Experimentally, Pb5S2I6 (C2/m) has a band gap of 1.73 eV (diffuse reflectance). Calculations on Pb$_5$S$_2$I$_6$ (No. 12) with HSE06+D3 yield a theoretical direct band gap of 2.40 eV.
Calculations on sodium beta-alumina (NaAl$_{11}$O$_{17}$) with r²SCAN yield a formation enthalpy of -3.24 eV atom⁻¹.